First-principles data

Within DFT-r2SCAN, PtAu2O5 (space group P-1) is found to have a volume per atom of 14 Å³ per atom.
tetragonal VCoPd (space group No. 107) (NM calculation) was studied in DFT-r2SCAN, where its volume per atom equals 13 Å³ per atom.
tetragonal ordered LiMg0.5Zn0.5P (space group No. 115) was studied in LAK, where its volume per atom equals 17 Å³ per atom.
Within r²SCAN+U, monoclinic Ca3Mo2O7 (space group No. 9) is found to have a volume per atom of 13 Å³ per atom.
Within r²SCAN+rVV10, tetragonal La2ZnNiS5 (space group No. 130) is found to have a volume per atom of 23 Å³ per atom.
orthorhombic Zn2WO4 (space group No. 20) was studied in r²SCAN+U, where its volume per atom equals 11 Å³ per atom.
rutile TiO2 (space group P42/mnm) was studied in r²SCAN+rVV10, where its volume per atom equals 10 Å³ per atom. In the lab, it shows a volume of 10.41 Å³/atom (diffraction).
orthorhombic ScMoSbO6 (space group No. 18) was studied in r²SCAN+rVV10, where its volume per atom equals 13 Å³ per atom.
YNi2Au3 (space group Cm) was studied in DFT-r2SCAN, where its volume per atom equals 17 Å³ per atom.
triclinic BaSrZrO4 (space group No. 2) was studied in DFT-r2SCAN, where its volume per atom equals 16 Å³ per atom.
orthorhombic CrS (chromium(II) sulfide) (space group No. 63) was studied in DFT-r2SCAN, where its volume per atom equals 17 Å³ per atom. Experimentally, CrS (P63/mmc) has a volume of 14.81 Å³/atom (diffraction).
KFe2Ti4O11(OH) (space group C2/m) was studied in r²SCAN+U, where its volume per atom equals 12 Å³ per atom.
CoMnGaCrN4 (space group P3m1) was studied in DFT-r2SCAN, where its volume per atom equals 10 Å³ per atom.
monoclinic Ta3AgSi (space group No. 8) was studied in DFT-r2SCAN, where its volume per atom equals 17 Å³ per atom.
Within DFT-r2SCAN, Ag2IrGa (space group P21/m) (no spin) is found to have a volume per atom of 16 Å³ per atom.
trigonal Co2IrSn (space group No. 147) was studied in DFT-r2SCAN, where its volume per atom equals 15 Å³ per atom.
orthorhombic Mn3F8 (space group No. 65) was studied in r²SCAN+U, where its volume per atom equals 14 Å³ per atom.
Within r²SCAN+rVV10, NiCoTe3 (space group C2/m) is found to have a volume per atom of 22 Å³ per atom.
Within r²SCAN+rVV10, orthorhombic Ru3Se5F2 (space group No. 29) is found to have a volume per atom of 17 Å³ per atom.
Within DFT-r2SCAN, hexagonal W3BC2 (space group No. 187) is found to have a volume per atom of 11 Å³ per atom.
Li4CoFeS4 (space group Pm) was studied in DFT-r2SCAN, where its volume per atom equals 17 Å³ per atom.
monoclinic LaGaO2 (space group No. 4) was studied in DFT-r2SCAN, where its volume per atom equals 17 Å³ per atom.
Within r²SCANh, monoclinic TeO3 (tellurium trioxide) (space group No. 15) is found to have a volume per atom of 14 Å³ per atom. In the lab, TeO3 (R-3c) shows a volume of 11.27 Å³/atom (diffraction).
ZrFeP (space group Pnma) was studied in DFT-r2SCAN, where its volume per atom equals 15 Å³ per atom.
Within r²SCAN+rVV10, monoclinic Cr2Te2O9 (space group No. 15) is found to have a volume per atom of 11 Å³ per atom.
Within DFT-r2SCAN, Sc2Nb3Mn9Al (space group C2) is found to have a volume per atom of 16 Å³ per atom.
Within r²SCAN+U, triclinic Be4Ni3Al5O16 (space group No. 1) is found to have a volume per atom of 8 Å³ per atom.
cubic BeMn3O4 (space group No. 215) was studied in r²SCAN+U, where its volume per atom equals 11 Å³ per atom.
Within DFT-r2SCAN, monoclinic Mg2Ga2O5 (space group No. 5) is found to have a volume per atom of 10 Å³ per atom.
Within DFT-r2SCAN, orthorhombic ZrFe2Co6Al3 (space group No. 71) is found to have a volume per atom of 12 Å³ per atom.
triclinic Li2Cr2[BO2(OH)]3(BO3) (space group No. 1) was studied in r²SCAN+U, where its volume per atom equals 8 Å³ per atom.
Within r²SCAN+U, tetragonal Ca2Cu5CoO8 (space group No. 115) is found to have a volume per atom of 11 Å³ per atom.